Cu1 F1 Se1 Sr1 [P4/nmm, #129], (100) surface, 4.0 Å thick film by r2SCAN -> electron affinity χ 2.68 eV
BaSrGa2Al2 [P4mm], Li substituting for Ga (site 1 of 2), 1 in 8 by MGGAC -> density of states N(E) averaged over approximately EF ± 0.4 eV 0.317 states/eV per atom
orthorhombic Cu2GeSe3 [Imm2] by PBEsol -> atomic volume 21.3 Å3/atom [measured: Cu2GeSe3 (Cc): volume = 21.48 Å³/atom (293 K, diffraction)]
Al1 As2 Ga2 In1 P2 [Fmm2, #42] by r2SCAN -> atomic volume 22.8 Å3/atom
Br1 N1 Zn2 [Pna2_1, #33] by PBEsol -> formation enthalpy -0.45 eV per atom
As1 S5 Sc6 [C2/m, #12] by SevenNet-0 (machine-learned potential) (remark: without LO-TO splitting) -> ω_max(Γ) 283 cm-1
S5 Sn6 Te4 [P1, #1] by LDA (remark: doubtful: it includes the strain energy of another functional's geometry) -> excess enthalpy over a mechanical mixture of R-3m Sn2Te3 and R-3m Sn2S3 31.38 meV per atom
Mo2 Si5 Ti4 [C2/c, #15], Sb at the Si position (Sb_{Si}) (next to 4 Mo, 3 Si and 3 Ti), 1 of 20 replaced by r2SCAN -> lattice parameter along the a axis 9.246 angstrom, length of lattice vector b 16.57 angstrom, unit cell dimension c 5.039 angstrom, average distance from the dopant site to its 10 nearest neighbors 2.750 angstrom, ΔV/V (per-atom volumes) 1.481 %